Calculated properties

## Na4OBrI (I4mm, No. 107)
r2SCAN meta-GGA results
theoretical E_gap: 2.82 eV

## La2YCd (P4/mmm)
SCAN+rVV10 results
mean atomic volume: 30.6 A^3/atom

## Al4N3P (P-43m)
r2SCAN meta-GGA results
formation energy: -1.14 eV per atom

## Ag2Cu5Al (I4/mmm, No. 139)
DFT-LDA results
remark: doubtful: it includes the strain energy of another functional's geometry
formation energy: -0.01 eV per atom

## ordered Ba2SiSe0.5S3.5 (P1, No. 1)
PET-OMat-S (machine-learned potential) results
formation energy: -1.60 eV per atom

## V3In (Pm-3n, No. 223), 6 GPa
WC results
DOS within ~0.2 eV of E_F: 1.931 states/eV per atom

## InPS4 (I-4, No. 82), +1% [001] uniaxial strain
DFT (PBEsol) results
theoretical minimum vertical band gap: 2.398 eV
measured: unstrained InPS4 (I-4): band gap 3.44 eV

## GeSeS (P2/m, No. 10)
DFT-LDA results
softest optical mode frequency at q = 0 (negative if unstable): 87.07 cm⁻¹

## K3RbBeP2 (R3m, No. 160)
DFT (PBEsol) results
formation energy: -0.35 eV per atom

## ScPdAs (F-43m, No. 216)
r2SCAN meta-GGA results
mean atomic volume: 19.0 A^3/atom

## YRuSi (P4/nmm), on the lattice of YNiSi
BEEF-vdW results
DOS within ~0.2 eV of E_F: 0.744 states/eV per atom

## 3C-aluminium nitride, [110] axis strained by -3%, remaining dimensions unchanged
r2SCAN meta-GGA results
theoretical E_gap: 3.76 eV
measured: unstrained AlN (zincblende, F-43m): band gap 5.34 eV

## ordered CaMgSe1.5S0.5 (Amm2, No. 38)
HSE06 hybrid DFT results
highest Γ-point phonon frequency of the simulation cell: 355.6 cm⁻¹

## Ba2Au (P-3m1, No. 164)
WC results
remark: without LO-TO splitting
highest phonon wavenumber at q = 0 (without LO–TO splitting): 103 cm⁻¹

## MgHgTe2 (Pmn21)
DFT (PBEsol) results
m_e*: 0.04 mₑ

## TaCo5 (Cmmm, No. 65)
DFT-LDA results
total magnetic moment per atom: 0.73 μB per atom